Simulation summary

Formula & Symmetry & System & experiment & Theory & Remark & Result \\
\hline
hexagonal RhIn$_{2}$ & P$\bar{6}$2m & (10$\bar{1}$0) facet, 6.4 Å thin film & - & PET-OMAD-S (machine-learned potential) & - & surface formation energy 1.10 J m-2 \\
monoclinic PdAgO$_{2}$ & P2/m & - & - & PBEsol+DMFT & - & theoretical energy band gap 0.24 eV \\
orthorhombic RbBa$_{2}$TaO$_{5}$ & Immm & (100) facet, 4.0 Å thin film & - & GGA-PBEsol & - & theoretical energy band gap 2.43 eV \\
cubic Rb$_{2}$ReI$_{6}$ & Fm$\bar{3}$m & (111) facet, 19.4 Å thin film & - & HSE06 & not the ground state & E$_{vac}$ − E$_{VBM}$ 6.10 eV \\
Hf3Zr3AuSb2 & P-62m & - & - & r²SCAN & - & volume per atom 21.9 Å³/atom \\
tetragonal YMnGe & P4/nmm & (100) facet, 11.8 Å thin film & - & HSE06 & - & density of states within about 0.2 eV of the Fermi energy 0.382 states/eV per atom; spin polarization P close to the Fermi level -39.29 %; maximum local spin moment 3.930 μB \\
monoclinic Cu2SiS3 & Cc & (010) surface, 11.0 Å film & bulk Cu2SiS3 (Cc): band gap 2.56 eV (powder) & r²SCAN & - & theoretical E$_{g}$ (direct) 1.307 eV \\
trigonal SrPb$_{2}$Te$_{3}$ & P$\bar{3}$m1 & (11$\bar{2}$0) facet, 4.6 Å thin film & - & HLE16 & - & E$_{vac}$ − E$_{VBM}$ 5.89 eV \\
tetragonal LiPdH & P4/mmm & neutral interstitial oxygen, 48-atom supercell, referenced to the pure elements & - & r²SCAN & - & ΔE$_{f}$ -2.67 eV \\
orthorhombic SnGe$_{2}$Se$_{2}$Te & Cmc2$_{1}$ & - & - & HSE06 & - & theoretical E$_{g}$ (direct) 1.035 eV \\
tetragonal V$_{2}$CoAl & I4/mmm & neutral vanadium-on-aluminum antisite defect, supercell of 32 atoms & - & GGA-PBEsol & doubtful & total magnetic moment per cell 2.375 μB \\
orthorhombic MoSnSe$_{4}$ & Pmmn & - & - & r²SCAN+rVV10 & - & volume per atom 23.7 Å³/atom \\
monoclinic HfSn$_{3}$S$_{6}$Se$_{2}$ & Pm & neutral tin vacancy (next to 6 S), supercell of 24 atoms & - & HISS & - & theoretical largest E$_{g}$ near the Fermi energy 1.125 eV; theoretical ε(lowest unoccupied) − ε(highest occupied) 1.125 eV \\
tetragonal V$_{2}$In & I4/mmm & (110) facet, 11.2 Å thin film & - & r²SCAN & - & mean nearest-neighbor separation 2.518 Å; z$_{max}$ − z$_{min}$ of the slab's atomic positions 9.518 Å; min. internuclear distance 2.322 Å \\
monoclinic Sc$_{3}$Pd$_{7}$ & C2/m & - & - & HSE12s & - & density of states within about 0.2 eV of the Fermi energy 0.262 states/eV per atom \\
BiNbO4 & C2/c & - & BiNbO4 (P-1): volume 13.55 Å³/atom (diffraction) & r²SCAN+D3(BJ)-ATM & - & volume per atom 13.1 Å³/atom \\